Computed values

At the r²SCAN+rVV10 level, CsYTe4 (P4/nmm) shows a ΔHf of -1.1 eV per atom.
According to DFT-r2SCAN, ordered LiTa0.25Nb0.75O3 (R3) has a modulus of rigidity of 72 GPa and a modulus of elasticity in tension of 181 GPa.
At the r²SCAN+rVV10 level, GeS (Ama2) shows a V/N of 22 Å3/atom. When GeS (Pnma) is measured, the volume is 20.54 Å³/atom (diffraction).
According to DFT-r2SCAN, HfRu3Al2 (P-3m1) has a modulus of rigidity of 89 GPa and a modulus of elasticity in tension of 234 GPa.
At the DFT-HSE06 level, La2CuScO6 (P2_1/c) shows a computed bandgap of 2.7 eV.
According to DFT-HSE06, Si14B4C17 (R3m) has a magnetic moment per atom of 0.0 Bohr magnetons per atom.
According to DFT-r2SCAN, CuTh2Nb3O12 (C2/c) has a calculated density of 7.03 g/cm^3, a decomposition energy (negative if stable) of 56 meV/atom and a cohesive energy of 6.92 eV per atom.
According to HSEsol, BiIn2AsO6 (R3) has a computed bandgap of 4.2 eV.
At the DFT-HSE06 level, TiGe2O6 (P312) shows a ΔHf of -2.1 eV per atom.
According to r²SCAN+rVV10, Ag3Hg2Al3Te8 (P-4) has a bulk modulus B0 of 48 GPa.
According to DFT-r2SCAN, Zn28PdO30 (P3) has a calculated density of 5.75 g/cm^3, a decomposition energy (negative if stable) of 46 meV/atom and a cohesive energy of 3.75 eV per atom.
At the r²SCAN+U level, BeCo2O4 (Pnma) shows a ΔHf of -1.7 eV per atom.